Formula; Symmetry; System; Theory; Remark; Result; experiment
NbSc₂LiO₆; #146; point defect W_Nb, 1 in 4; PBEsol+U; doubtful: differences from other cells or methods may come from unequal k-meshes, smearings or other settings; maximum site-projected spin moment 0.510 μ_B; -
MoBaO₃; #166; neutral point defect Vac_Mo (site 1 of 2), 30-atom cell; hybrid DFT (HSE06); -; maximum site-projected spin moment 1.168 μ_B; -
AlCr₄Te₈; #216; -; hybrid DFT (HSE06); -; maximum site-projected spin moment 3.401 μ_B; -
double perovskite OsScCa₂O₆; -; -; DFT (r2SCAN); not the ground state; maximum site-projected spin moment 1.613 μ_B; -
MnSrF₆ (112̄0); #166; 3.6 Å film; PBEsol+U; -; maximum site-projected spin moment 2.854 μ_B; -
MnTlCs₂Cl₆; -; (110)-oriented film, about 8 Å thick (on the ordered crystal's own axes); DFT (PBEsol); -; maximum site-projected spin moment 3.535 μ_B; -
VCuK₂Se₄ (100); #70; 6.9 Å film; HISS; doubtful: the run may have ended in a false, metastable or unconverged electronic or spin state; maximum site-projected spin moment 2.389 μ_B; -
normal spinel manganese gallium oxide; -; -; DFT (PBEsol); not the ground state; maximum site-projected spin moment 4.371 μ_B; ordered moment = 3.6 μB (cubic, for Mn, 4.2 K)
NiLi₂O₃ (010); #12; 12.6 Å film; DFT (PBEsol); -; maximum site-projected spin moment 0.940 μ_B; -
chalcopyrite copper aluminium disulphide; -; point defect Se_Al, 1 in 8; mBEEF; -; maximum site-projected spin moment 0.198 μ_B; -
orthorhombic yttrium nickelate perovskite (001); -; 7.7 Å film; DFT (PBEsol); -; maximum site-projected spin moment 0.828 μ_B; -
AgBSe₂; #1; point defect Sb_Se (site 2 of 4), 1 in 16; PBEsol+D3(BJ); doubtful: differences from other cells or methods may come from unequal k-meshes, smearings or other settings; maximum site-projected spin moment 0.243 μ_B; -
copper(II) tantalate (100); #2; 3.6 Å film; LDA+U; not the ground state; maximum site-projected spin moment 0.644 μ_B; -
Fe₂Ba₃O₅Br₂; #199; -; PBEsol+SOC; not the ground state; "maximum site-projected spin moment 3.874 μ_B; maximum absolute m_orb over all atomic sites 0.016 μ_B"; -
VRb₂Se₅ (001); #5; 4.9 Å film; hybrid DFT (HSE06); not the ground state; maximum site-projected spin moment 1.140 μ_B; -
Fr2MoOCl5; I4mm; (100) surface, 7.3 Å film; PBEsol+SOC; -; "maximum site-projected spin moment 0.801 μ_B; maximum absolute m_orb over all atomic sites 0.026 μ_B"; -
wolframite-type nickel tungsten oxide; -; -; WC; not the ground state; maximum site-projected spin moment 1.564 μ_B; ordered moment = 2.25 μB (single crystal, for Ni, single-crystal neutron diffraction)
RuSr₂KO₅ (010); #71; 9.1 Å film; HISS; not the ground state; maximum site-projected spin moment 1.917 μ_B; -
CuMgSiO₄; #74; -; DFT (r2SCAN); -; maximum site-projected spin moment 0.655 μ_B; -
Mg2SiO4; Fd-3m; Mo substituting for Si, 1 in 8; DFT (r2SCAN); doubtful; maximum site-projected spin moment 1.153 μ_B; -
NiCuO₂; #12; -; hybrid DFT (HSE06); -; maximum site-projected spin moment 1.309 μ_B; -
PrKS₂ (112̄0); #166; 4.1 Å film; hybrid DFT (HSE06); doubtful: differences from other cells or methods may come from unequal k-meshes, smearings or other settings; maximum site-projected spin moment 1.954 μ_B; -
Mg4MnSTe4; I-4; (100) surface, 9.8 Å film; HISS; -; maximum site-projected spin moment 4.558 μ_B; -
Ir₂CeGe₂ (100); #129; 4.2 Å film; DFT (PBEsol); -; maximum site-projected spin moment 0.000 μ_B; -
MgNd2TiO6; P21/c; -; HISS; -; maximum site-projected spin moment 2.885 μ_B; -
CeRbSe₂ (112̄0); #166; 4.3 Å film; DFT (PBEsol); -; maximum site-projected spin moment 0.965 μ_B; -
VNiO₄ (110); #15; 13.6 Å film; BLYP; -; maximum site-projected spin moment 1.340 μ_B; -
CoSrNa₂O₄ (100); #82; 11.4 Å film; HISS; -; maximum site-projected spin moment 2.350 μ_B; -
Cr2ZnC; P63/mmc; -; DFT (r2SCAN); doubtful; maximum site-projected spin moment 1.447 μ_B; -
CaMnF6; C2/m; (010) surface, 8.6 Å film; hybrid DFT (HSE06); -; maximum site-projected spin moment 2.624 μ_B; -
1T-NiLi₂O₂ (0001); -; 9.9 Å film; HSE12s; -; maximum site-projected spin moment 1.751 μ_B; -
VTiO₃; #148; -; DFT (PBEsol); -; maximum site-projected spin moment 1.504 μ_B; -